Simulation summary

Within PET-MAD-S 1.6 (machine-learned potential), CsCuZrN2 [P-4m2, #115] is found to have a shear modulus (Hill average) of 26.26 GPa, a Young's modulus (Hill average) of 70.54 GPa, an elastic constant C11 of 164.6 GPa, an elastic constant C12 of 101.1 GPa, an elastic constant C13 of 27.22 GPa and an elastic constant C33 of 93.96 GPa. InGa2PAs2 [Imm2] was studied in GFN1-xTB (tight binding), where its shear modulus (Hill average) equals 29.08 GPa, its Young's modulus (Hill average) equals 75.88 GPa, its Poisson's ratio (Hill average) equals 0.304, its Vickers hardness (empirical estimate) equals 4.392 GPa, its longitudinal speed of sound in a polycrystal equals 4.540 km/s and its transverse speed of sound in a polycrystal equals 2.408 km/s. Within PET-OMat-S (machine-learned potential), MnPdCoPt5 [Pmm2, #25] is found to have a shear modulus (Hill average) of 72.49 GPa, a Young's modulus (Hill average) of 191.2 GPa, a Poisson's ratio (Hill average) of 0.319, a longitudinal speed of sound in a polycrystal of 4.035 km/s, a transverse speed of sound in a polycrystal of 2.080 km/s and an elastic Debye temperature of 282.3 K. Within GGA-PBEsol, NiAs-type MgTe is found to have a shear modulus (Hill average) of 23.37 GPa, a Young's modulus (Hill average) of 60.72 GPa and an energy relative to the wurtzite structure of -18.02 meV/atom. SnGe3Se4 [C2/m, #12] was studied in PET-MAD-S 1.6 (machine-learned potential), where its shear modulus (Hill average) equals 32.51 GPa, its Young's modulus (Hill average) equals 80.34 GPa, its Poisson's ratio (Hill average) equals 0.235, its longitudinal speed of sound in a polycrystal equals 4.063 km/s, its transverse speed of sound in a polycrystal equals 2.390 km/s and its elastic Debye temperature equals 274.2 K. Within MACE-MPA-0 (machine-learned potential), CrVHfN3 [I4mm, #107] is found to have a shear modulus (Hill average) of 88.93 GPa, a Young's modulus (Hill average) of 234.6 GPa, an elastic constant C11 of 399.1 GPa, an elastic constant C12 of 198.5 GPa, an elastic constant C13 of 119.7 GPa and an elastic constant C33 of 308.1 GPa. GeSi2 [Imma, #74] was studied in PET-MAD-S 1.6 (machine-learned potential), where its shear modulus (Hill average) equals 50.99 GPa and its Young's modulus (Hill average) equals 126.4 GPa. Within MACE-MPA-0+D3(BJ) (machine-learned potential), Sn3GeSe8 [P2/m] is found to have a shear modulus (Hill average) of 15.32 GPa and a Young's modulus (Hill average) of 38.55 GPa. WC-type MoP was studied in PET-MAD-S 1.6 (machine-learned potential), where its shear modulus (Hill average) equals 136.8 GPa, its Young's modulus (Hill average) equals 333.0 GPa, its elastic constant C11 equals 336.0 GPa, its elastic constant C12 equals 82.98 GPa, its elastic constant C13 equals 128.8 GPa and its elastic constant C33 equals 441.0 GPa. Within PET-MAD-S 1.6 (machine-learned potential), In2Ga3Sb5 [R3m] is found to have a shear modulus (Hill average) of 24.94 GPa, a Young's modulus (Hill average) of 63.14 GPa, an elastic constant C11 of 81.79 GPa, an elastic constant C12 of 27.12 GPa, an elastic constant C13 of 23.82 GPa and an elastic constant C33 of 91.95 GPa. In the lab, ZnTe (F-43m) shows a shear modulus of 23.5 GPa, a Young's modulus of 60 GPa (polycrystal, 298 K), a C11 of 72.2 GPa (cubic), a C12 of 40.7 GPa (300 K) and a C44 of 31.15 GPa (cubic, single crystal, 298 K). sphalerite ZnTe was studied in GGA-PBEsol, where its shear modulus (Hill average) equals 24.30 GPa, its Young's modulus (Hill average) equals 62.81 GPa, its elastic constant C11 equals 71.22 GPa, its elastic constant C12 equals 39.91 GPa and its elastic constant C44 equals 32.64 GPa. Within PET-MAD-S 1.6 (machine-learned potential), MoTaN2 [Pnnm, #58] is found to have a shear modulus (Hill average) of 175.4 GPa, a Young's modulus (Hill average) of 434.9 GPa, a Poisson's ratio (Hill average) of 0.239, a longitudinal speed of sound in a polycrystal of 6.491 km/s, a transverse speed of sound in a polycrystal of 3.800 km/s and an elastic Debye temperature of 574.4 K. Within GGA-PBEsol, Cu2AlGaO4 [P-3m1] is found to have a shear modulus (Hill average) of 70.65 GPa, a Young's modulus (Hill average) of 186.7 GPa, an elastic constant C11 of 267.9 GPa, an elastic constant C12 of 82.52 GPa and an elastic constant C13 of 102.5 GPa. Sn2Ge5Si5 [P3m1, #156] was studied in PET-OMat-S (machine-learned potential), where its shear modulus (Hill average) equals 42.03 GPa, its Young's modulus (Hill average) equals 102.4 GPa, its elastic constant C11 equals 121.3 GPa, its elastic constant C12 equals 31.79 GPa, its elastic constant C13 equals 26.83 GPa and its elastic constant C33 equals 132.5 GPa. Within r²SCAN, Sc2GaN3 [P3m1, #156] (in the In2GaN3 lattice) is found to have a shear modulus (Hill average) of 60.52 GPa, a Young's modulus (Hill average) of 156.2 GPa, an elastic constant C11 of 221.9 GPa, an elastic constant C12 of 86.44 GPa and an elastic constant C13 of 77.81 GPa. Within GGA-PBEsol, SrCaSn2O6 [Fm-3m, #225] is found to have a shear modulus (Hill average) of 90.49 GPa, a Young's modulus (Hill average) of 228.2 GPa, an elastic constant C11 of 313.5 GPa, an elastic constant C12 of 81.85 GPa, an elastic constant C44 of 76.66 GPa and a Poisson's ratio (Hill average) of 0.261. As measured, CoSi2 (Fm-3m) has a Young's modulus of 160 GPa, a C11 of 225 GPa (single crystal, 298 K, ultrasonic), a C12 of 138 GPa (single crystal, 298 K, ultrasonic) and a C44 of 84 GPa (single crystal, 298 K, ultrasonic). Within SevenNet-l3i5 (machine-learned potential), fluorite-type CoSi2 [Fm-3m, #225] is found to have a shear modulus (Hill average) of 32.98 GPa, a Young's modulus (Hill average) of 93.30 GPa, an elastic constant C11 of 202.7 GPa, an elastic constant C12 of 171.6 GPa and an elastic constant C44 of 54.32 GPa. Within SevenNet-l3i5 (machine-learned potential), Co2Ni2PtSi3 [Pm, #6] (remark: doubtful: it relaxed to a cell whose proportions differ from the given one's by over 8%) is found to have a shear modulus (Hill average) of 47.29 GPa and a Young's modulus (Hill average) of 128.9 GPa. Cd3Zn3STe5 [Cm, #8] was studied in PET-OMAD-S (machine-learned potential), where its shear modulus (Hill average) equals 17.84 GPa and its Young's modulus (Hill average) equals 47.44 GPa. Hg4ZnSe5 [R3m, #160] was studied in PET-MAD-S 1.6 (machine-learned potential), where its shear modulus (Hill average) equals 15.09 GPa, its Young's modulus (Hill average) equals 40.99 GPa, its elastic constant C11 equals 69.84 GPa, its elastic constant C12 equals 36.95 GPa, its elastic constant C13 equals 33.60 GPa and its elastic constant C33 equals 86.95 GPa. Measurements on ZrFe2 (Fd-3m) find a shear modulus of 73.9 GPa (polycrystal, sound velocities), a Young's modulus of 186 GPa (polycrystal, sound velocities) and a Poisson's ratio of 0.26 (polycrystal, derived from the sound-velocity E and G of Okada et al.). Within SevenNet-0 (machine-learned potential), C15 ZrFe2 [Fd-3m, #227] is found to have a shear modulus (Hill average) of 53.84 GPa, a Young's modulus (Hill average) of 143.9 GPa, an elastic constant C11 of 210.3 GPa, an elastic constant C12 of 115.4 GPa, an elastic constant C44 of 58.57 GPa and a Poisson's ratio (Hill average) of 0.337. GaAl4Sb5 [I-4] was studied in PET-OMAD-S+D3(BJ) (machine-learned potential), where its shear modulus (Hill average) equals 29.25 GPa, its Young's modulus (Hill average) equals 74.68 GPa, its elastic constant C11 equals 88.25 GPa, its elastic constant C12 equals 36.01 GPa, its elastic constant C13 equals 42.86 GPa and its elastic constant C33 equals 81.81 GPa. Within optB88-vdW, B4N3P [P-43m, #215] is found to have a shear modulus (Hill average) of 261.8 GPa, a Young's modulus (Hill average) of 597.6 GPa, an elastic constant C11 of 569.3 GPa, an elastic constant C12 of 131.8 GPa and an elastic constant C44 of 295.2 GPa. Within MACE-MPA-0 (machine-learned potential), MoNi [R-3m, #166] (remark: doubtful: the cell is unstable against strain in DFT) is found to have a shear modulus (Hill average) of 36.40 GPa, a Young's modulus (Hill average) of 103.2 GPa, an elastic constant C11 of 286.0 GPa, an elastic constant C12 of 220.6 GPa, an elastic constant C13 of 127.8 GPa and an elastic constant C33 of 364.1 GPa.